Simulation summary

| crystal | space group | system | theory | result | measured |
|---|---|---|---|---|---|
| GeSi5 | Imm2 | +2.4% shear strain between [100] and [001] | r2SCAN meta-GGA | mean NN distance 2.353 Å; min. Ge–1NN distance 2.379 Å; distance from Ge to its farthest first-shell neighbor 2.404 Å | - |
| WPtSi | Pnma | - | PET-OMAD-S (machine-learned potential) | K0 249 GPa | - |
| beta-MnO2 | P42/mnm | at 5 GPa | DFT (PBE) | max. atomic spin moment ms 2.695 Bohr magnetons | MnO2 (rutile, P42/mnm) at ambient pressure: ordered moment = 2.34 μB (for Mn, neutron scattering) |
| CaPbZrTiO6 | Pm | +2% biaxial strain in the (010) plane | DFT (PBEsol) | volume per atom 13.7 Å³/atom | - |
| K2PdBr3Cl | Amm2 | - | r2SCAN meta-GGA | heat of formation -1.49 eV atom⁻¹ | - |
| ReB | Cmcm | - | r2SCAN meta-GGA | volume per atom 10.1 Å³/atom | - |
| BiSi3 | Im-3m | -1% biaxial strain in the (001) plane | r2SCAN meta-GGA | density 5.939 g/cm3; mean NN distance 2.725 Å; min. Bi–1NN distance 2.725 Å; distance from Bi to its farthest first-shell neighbor 2.760 Å; εzz (z normal to the (001) plane) 0.287 % | - |
| Cu2Fe2PAs | P4mm | - | DFT (PBEsol) | electronic DOS in a window of about ±0.2 eV centered on the Fermi energy 0.725 states/eV per atom; electron spin polarization in an energy window around EF 5.52 %; max. atomic spin moment ms 1.005 Bohr magnetons | - |